First-principles data

Al6As2PSb3 (Pm); DFT-PBE; calculated electronic band gap 0.7 eV
HfSSe, neutral v_S center in a sheet, 36-atom cell, from the pure elements; WC (remark: doubtful: it includes the strain energy of another functional's geometry); formation enthalpy 3.8 eV
C2Ge3 (Cm); GFN1-xTB (tight binding); density of states within about 0.4 eV of the Fermi energy 0.043 states/eV per atom
Ni2GeSi (Pmc21), (010) surface, 5.6 Å film; r2SCAN+rVV10; surface energy σ 2.4 J/m²
In6SSe5 (Cm), nanosheet, 1 layer; PBE+D3(BJ); electron band mass 0.19 m0
PtSeTe (P3m1), neutral Se_Te center, 27-atom cell; r2SCAN+D3(BJ); density of states within about 0.4 eV of the Fermi energy 0.279 states/eV per atom
CTe2Ti2 (I4/mmm), nanosheet, 1 layer; r2SCAN+rVV10; density of states within about 0.2 eV of the Fermi energy 0.833 states/eV per atom
hexagonal close-packed zinc metal; DFT-PBEsol; mean atomic volume 14 Å³ per atom [measured: volume = 15.21 Å³/atom (diffraction)]
HgP6Sn3Zn2 (P-4m2), Nb_Sn center (site 2 of 2), 1 in 6; DFT-PBE; cell parameter a 4.089 Å; cell parameter along the c axis 17.22 Å; mean distance between the dopant and its 4 nearest neighbours 2.425 Å; relative variation of the volume per atom -0.992 %
silicon(IV) oxide (Pna2_1), (100) surface, 12.7 Å film; DFT-PBEsol; E_vac − E_VBM 6.9 eV [measured: SiO2 (amorphous): ionisation energy = 9.4 eV]
molybdenum(IV) telluride, Sb_Te center in a sheet, 12.5% Sb; DFT-HSE06; calculated energy separation between the highest filled and lowest empty states 0.000 eV
CuO (P42/mmc), Cl substituting for O, under +1% of biaxial strain in the (001) plane, 12.5% Cl; revPBE+D3(BJ); density of states within about 0.4 eV of the Fermi energy 0.604 states/eV per atom